Simulation summary

formula & space group & case & method & remark & result & experiment \\
\hline
AlAs$_3$BIn & P3m1, no. 156 & - & MACE-MPA-0 (machine-learned potential) & - & volume per atom 22.3 A^3/atom & - \\
Ca$_{2}$La$_{4}$Sn$_{2}$ON & I4/mmm & - & DFT-LDA & doubtful: it includes the strain energy of another functional's geometry & formation energy per atom -1.43 eV per atom & - \\
Mg$_{6}$Pd$_{2}$Cu & P$\bar{3}$m1 & - & r2SCAN+SOC & - & formation energy per atom -0.34 eV per atom & - \\
Nb$_{6}$Cu$_{3}$Ag & Amm2 & - & AM05 & - & density of states N(E) averaged over approximately E$_{F}$ ± 0.4 eV 0.616 states/eV per atom & - \\
beta-MoB & Cmcm & -0.5% biaxial strain in the (010) plane & HSE & - & computed energy band gap 0.00 eV & unstrained MoB (β, Cmcm): band gap 0 eV (metallic, no gap) \\
RuO$_{4}$ & C2/c & 1.5 GPa & rVV10 & - & volume per atom 13.9 A^3/atom & - \\
ScInW$_{2}$O$_{8}$ & P$\bar{3}$m1 & 6 GPa & r²SCAN & without LO-TO splitting & highest optical phonon frequency at Γ 1051 cm-1 & - \\
SrZnO$_{2}$ & P3$_{1}$21 & - & vdW-DF-cx & without LO-TO splitting & highest optical phonon frequency at Γ 635 cm-1 & - \\
NaHg$_{2}$GaS$_{4}$ & I$\bar{4}$2m & fixed AgHg$_{2}$GaS$_{4}$ cell & GGA-PBEsol & - & computed minimum vertical band gap 0.909 eV & - \\
La$_{4}$Ga$_{2}$Sn$_{3}$Ge$_{3}$ & C2 & - & WC & - & density of states N(E) averaged over approximately E$_{F}$ ± 0.4 eV 0.478 states/eV per atom & - \\
In$_{3}$Al$_{2}$P$_{3}$As$_{2}$ & R3m & 1.5 GPa & HSE & - & computed minimum vertical band gap 1.559 eV & - \\
Li$_{2}$O & Fm$\bar{3}$m & +2.4% biaxial (110) strain at constant perpendicular cell length & GGA-PBEsol & without LO-TO splitting & highest optical phonon frequency at Γ 517 cm-1 & unstrained Li2O (antifluorite, Fm-3m): highest zone-centre phonon 520 cm⁻¹ (powder, Raman spectroscopy) \\
GaAl$_{2}$BN$_{4}$ & I$\bar{4}$2m & - & vdW-DF2 & - & volume per atom 9.9 A^3/atom & - \\
ZrTi5O2 & Imm2 & - & r2SCAN+D3(BJ)-ATM & doubtful: the cell and its end members may not have kept one structure & energy relative to the composition-weighted average of Zr$_{3}$O and Ti$_{3}$O in their R$\bar{3}$c forms -2.993 meV per atom & - \\
NbRuPtCu & Pmmm & - & DFT-LDA & - & volume per atom 13.8 A^3/atom & - \\
Na$_{2}$CaPbBr$_{6}$ & R3 & - & HSE & - & computed energy band gap 4.84 eV & - \\
PbP & R3m & - & r2SCAN+rVV10 & - & volume per atom 28.0 A^3/atom & - \\
Hf2WN3 & Immm & - & HSE & - & frequency of the lowest Γ-point optical mode (negative values denote imaginary frequencies) -113.7 cm-1 & - \\
ZrV$_{2}$N & P4/nmm & - & AM05 & - & density of states N(E) averaged over approximately E$_{F}$ ± 0.2 eV 0.870 states/eV per atom & - \\
PtNi$_{3}$O$_{6}$ & R3 & +2% (0001) biaxial strain & r²SCAN & - & volume per atom 9.9 A^3/atom & - \\
GaB$_{2}$NP$_{2}$ & P3m1 & - & PET-MAD-S 1.6 (machine-learned potential) & - & B$_{0}$ 164 GPa & - \\
Co$_{4}$Rh & I4/m & +2% (001) biaxial strain & WC & - & density of states N(E) averaged over approximately E$_{F}$ ± 0.2 eV 1.279 states/eV per atom; spin polarisation of the electronic states near the Fermi level -65.17 %; largest atomic spin magnetic moment 1.803 μB & - \\
GaBPSb & I2$_{1}$2$_{1}$2$_{1}$ & - & M05-2X & - & computed minimum vertical band gap 2.754 eV & - \\
Ta2CN & Cmc21 & - & BLYP & - & volume per atom 11.7 A^3/atom & - \\
La3AlS & Pm-3m & on the lattice of La3ScS & SCAN & - & density of states N(E) averaged over approximately E$_{F}$ ± 0.2 eV 0.584 states/eV per atom & - \\
Sc$_{4}$As$_{3}$S & Cmmm & - & GGA-PBEsol & - & B$_{0}$ 96 GPa & - \\
K$_{4}$SeS$_{5}$ & Cm & - & TM & - & orientationally averaged effective hole mass (harmonic average) 2.163 m_0 & - \\
RbMgBi & P4/nmm & -2.25% (110) biaxial strain & TPSS & - & computed minimum vertical band gap 0.602 eV & - \\
CsRbZnS & F$\bar{4}$3m & - & GGA-PBEsol & without LO-TO splitting & highest optical phonon frequency at Γ 112 cm-1 & - \\
Zr$_{3}$HfCN$_{3}$ & P4mm & - & MACE-MPA-0 (machine-learned potential) & - & c$_{44}$ 132.1 GPa; Poisson's ratio ν$_{H}$ in the Hill approximation 0.251; longitudinal sound velocity v$_{l}$ (polycrystalline) 7.366 km s⁻¹; polycrystalline shear wave velocity 4.245 km s⁻¹; Debye temperature Θ$_{D}$ from the average sound velocity 608.7 K & - \\
TiTa$_{2}$Ru$_{3}$ & P4/mmm & - & WC & - & computed energy band gap 0.00 eV & - \\
KTlCu$_{4}$Nb$_{2}$S$_{8}$ & Pm & +2% (100) biaxial strain & r²SCAN & - & unit-cell edge length a 5.499 Å; lattice parameter b 7.576 Å; lattice parameter c 9.744 Å; mass density 4.014 g/cc; mean nearest-neighbour (NN) spacing 2.430 Å; shortest Nb–X distance (X in the first shell) 2.283 Å & - \\